{"formula": "CdSnO2", "sg": "I4mm", "xc": "DFT (PBEsol)", "incompressibility [GPa]": 85}
{"formula": "CdCo2Zn7O10", "sg": "P3m1", "xc": "PBE+U", "heat of formation [eV/atom]": -1.62}
{"formula": "MoC", "sg": "Cmcm", "xc": "r2SCAN meta-GGA", "volumetric mass density [g/cm3]": 7.941, "average nearest-neighbor distance ⟨d_NN⟩ [Å]": 2.133, "a-axis lattice constant [Å]": 3.028, "lattice parameter b [Å]": 9.972, "unit-cell parameter c [Å]": 2.990, "⟨d_NN⟩ (C site, 2-fold coordination) [Å]": 2.133, "experiment": "MoC (phase not stated): density = 9.15 g/cm³ (298 K)"}
{"formula": "CaCdPb", "sg": "P-62m", "case": "+2% uniaxial strain along [1-100], other dimensions held", "xc": "MACE-MPA-0 (machine-learned potential)", "energy relative to the unstrained structure [meV per atom]": 1.674, "longitudinal stress in uniaxial tension (+) or compression (−) [GPa]": 0.919}
{"formula": "HfSiO4", "sg": "Cmmm", "xc": "DFT (PBE)", "conduction-band effective mass [mₑ]": 0.51}
{"formula": "ZrTiGe2", "sg": "Pmma", "case": "(001) plane strained biaxially by +1%", "xc": "DFT (PBE)", "computed electronic band gap [eV]": 0.00}
{"formula": "Ba2CuO2Cl", "sg": "R-3m", "case": "(0001) plane strained biaxially by -1%", "xc": "DFT (PBEsol)", "remark": "without LO-TO splitting", "highest Γ-point phonon frequency [cm-1]": 647}
{"formula": "In4TeSeS2", "sg": "P3m1", "xc": "rVV10", "remark": "doubtful: the gap is so narrow that the bands may be crossed or inverted", "computed electronic band gap [eV]": 0.09}
{"formula": "cubic Ag2O", "sg": "Pn-3m", "xc": "HSE06 hybrid DFT", "computed minimum direct band gap [eV]": 1.176, "experiment": "band gap = 1.2 eV (300 K)"}
{"formula": "RuNi3Si4", "sg": "R3", "xc": "optB88-vdW", "remark": "doubtful: it includes the strain energy of another functional's geometry", "heat of formation [eV/atom]": -0.38}
{"formula": "BaSrTiHfO6", "sg": "I-4", "xc": "HSE06 hybrid DFT", "computed electronic band gap [eV]": 4.13}
{"formula": "PtCo2Al6", "sg": "P4/mmm", "case": "external pressure of 6 GPa", "xc": "SevenNet-l3i5 (machine-learned potential)", "atomic volume [Å³ per atom]": 15.1}
{"formula": "Na2PbO2", "sg": "P212121", "xc": "DFT (PBEsol)", "remark": "without LO-TO splitting", "highest Γ-point phonon frequency [cm-1]": 529}
{"formula": "NbWTe4", "sg": "P-6m2", "xc": "rev-vdW-DF2", "heat of formation [eV/atom]": -0.24}
{"formula": "Mo2FeCo3Ga2", "sg": "Pn-3m", "xc": "DFT (PBE)", "maximum local spin moment [μ_B]": 1.370}
{"formula": "BaCa2PAs", "sg": "P4mm", "xc": "DFT (PBE)", "remark": "without LO-TO splitting", "highest Γ-point phonon frequency [cm-1]": 308}
{"formula": "MgSc7", "sg": "P-6m2", "xc": "LAK", "computed electronic band gap [eV]": 0.00}
{"formula": "RhCo", "sg": "R-3m", "xc": "DFT-LDA", "remark": "not the ground state", "computed electronic band gap [eV]": 0.00}
{"formula": "Li2InPb", "sg": "Fm-3m", "case": "+3% biaxial strain in the (001) plane, other dimensions held", "xc": "DFT (PBEsol)", "energy relative to the unstrained structure [meV per atom]": 7.803, "⟨σ_∥⟩ (tension positive) [GPa]": 2.086}
{"formula": "ScGaO3", "sg": "C2/m", "xc": "SCAN", "remark": "doubtful: it includes the strain energy of another functional's geometry", "heat of formation [eV/atom]": -3.02}
{"formula": "In3AlN4", "sg": "C2/m", "xc": "DFT (PBEsol)", "computed electronic band gap [eV]": 0.68}
{"formula": "CdSrCrBiSe6", "sg": "F-43m", "xc": "DFT (PBE)", "atomic volume [Å³ per atom]": 28.4}
{"formula": "Fe4N", "sg": "Pm-3m", "xc": "DFT (PBEsol)", "atomic volume [Å³ per atom]": 10.0, "experiment": "Fe4N (P-43m): volume = 10.89 Å³/atom (diffraction)"}
{"formula": "ReMoO6", "sg": "P21/m", "xc": "rVV10", "heat of formation [eV/atom]": -1.87}
{"formula": "MgAl", "sg": "R-3m", "xc": "DFT (PBE)", "atomic volume [Å³ per atom]": 19.7}
{"formula": "Mg3Bi", "sg": "Pm-3m", "xc": "DFT (PBEsol)", "volumetric mass density [g/cm3]": 4.928, "average nearest-neighbor distance ⟨d_NN⟩ [Å]": 3.226, "a-axis lattice constant [Å]": 4.563, "⟨d_NN⟩ (Bi site, 12-fold coordination) [Å]": 3.226}
{"formula": "SnSi3Ge4", "sg": "P-4m2", "case": "-0.8% uniaxial deformation along [001]", "xc": "GFN1-xTB (tight binding)", "remark": "doubtful: the gap is so narrow that the bands may be inverted", "conduction-band effective mass [mₑ]": 0.31}
{"formula": "SnSi5", "sg": "P3m1", "xc": "r2SCAN meta-GGA", "minimum optical phonon frequency ω_min at the Γ point (imaginary modes negative) [cm-1]": 71.61}
{"formula": "ZrSiO4", "sg": "F-43m", "case": "(110) plane strained biaxially by -1.5%", "xc": "rigid-ion Morse (force field)", "minimum optical phonon frequency ω_min at the Γ point (imaginary modes negative) [cm-1]": -30.79}
{"formula": "PtCu3", "sg": "Pm-3m", "xc": "PET-OMAD-S (machine-learned potential)", "minimum optical phonon frequency ω_min at the Γ point (imaginary modes negative) [cm-1]": 134.4}
{"formula": "TaSnSe4", "sg": "P-3m1", "case": "(0001) plane strained biaxially by +3%", "xc": "PBE+D3(BJ)", "a-axis lattice constant [Å]": 3.757, "unit-cell parameter c [Å]": 11.91, "volumetric mass density [g/cm3]": 7.018, "average nearest-neighbor distance ⟨d_NN⟩ [Å]": 2.681, "minimum first-shell distance around Se [Å]": 2.655, "longest Se bond length in the first coordination shell [Å]": 2.708}
{"formula": "anti-CdI2-type Ti2O", "sg": "P-3m1", "xc": "PET-MAD-S 1.6 (machine-learned potential)", "atomic volume [Å³ per atom]": 12.1}